Compound	Symmetry	System	measured	Functional	Result
Mo3WS8	-	nanosheet, +1.6% in-plane biaxial strain	-	LDA	VBM depth below vacuum 6.09 eV
MnNiF4	Cmmm	-2.4% uniaxial strain parallel to [100]	-	PW91+U	net magnetic moment μ 0.50 Bohr magnetons per atom
palladium disulfide	Pa-3	lattice fixed to that of PdSe2	-	PW91	electronic DOS in a window of about ±0.4 eV centered on the Fermi energy 0.632 states/eV per atom
Al2PSb	P3m1	-2% uniaxial strain parallel to [11-20]	-	PBEsol	lowest optical-branch frequency at the BZ center (negative for an imaginary mode) 58.95 cm⁻¹
In3GaSb2As2	R3m	-	-	SevenNet-l3i5 (machine-learned potential)	bulk modulus K 40 GPa
HfSn3O8	Pmmm	under an applied pressure of 3 GPa	-	PBEsol	longest O–X distance (X = first-shell neighbor) 2.202 Å; dilatation ΔV/V -1.288 %
In4PAs2Sb	Cm	under biaxial strain of -0.75% in the (001) plane	-	MACE-MPA-0 (machine-learned potential)	volume per atom 30.1 A^3/atom
gold	-	-	volume 16.88 Å³/atom (293 K, diffraction)	PBE	volume per atom 18.0 A^3/atom
SnMgO2	P4mm	-	-	LDA	volume per atom 16.9 A^3/atom
Ga4AlP2As3	R3m	under biaxial strain of -2.25% in the (0001) plane	-	rSCAN	calculated VBM–CBM gap 1.31 eV
AgS	Pnma	-	-	PBE	hole effective mass (harmonic mean over directions) 2.432 m_e
RbNaMg2F6	P4/mmm	-	-	PET-MAD-S 1.6 (machine-learned potential)	Hill-averaged shear modulus G_H 46.51 GPa; E_VRH 116.6 GPa; single-crystal elastic constant C11 148.4 GPa; single-crystal elastic constant C12 48.88 GPa; single-crystal elastic constant C13 41.29 GPa; single-crystal elastic constant C33 149.0 GPa